First-principles data

PET-OMat-S+D3(BJ) (machine-learned potential) run on tetragonal ordered AlAs0.875Sb0.125 [P-4m2, No. 115] finished: atomic volume = 24 Å3/atom
r²SCAN+SOC run on PbO2 [C2/m], at 6 GPa finished: atomic volume = 13 Å3/atom [measured: PbO2 (P42/mnm) at ambient pressure: volume = 13.87 Å³/atom (diffraction)]
r2SCAN run on cubic ordered BaZn0.5Cd0.5 [Fm-3m, No. 225] finished: atomic volume = 36 Å3/atom
PBEsol run on tetragonal Cd2ZnSe2Te [I-4m2, No. 119] finished: atomic volume = 28 Å3/atom
r2SCAN run on monoclinic CsGaSe2 [C2/c, No. 15] finished: atomic volume = 35 Å3/atom
PET-OMAD-S (machine-learned potential) run on orthorhombic Y2CuAgSn [Amm2, No. 38], under 2 GPa pressure finished: atomic volume = 21 Å3/atom
r2SCAN run on hexagonal SrAuSb [P6_3/mmc, No. 194] finished: atomic volume = 28 Å3/atom [measured: volume = 27.40 Å³/atom (diffraction)]
PBEsol run on hexagonal TaZrCGe [P-6m2, No. 187] finished: atomic volume = 15 Å3/atom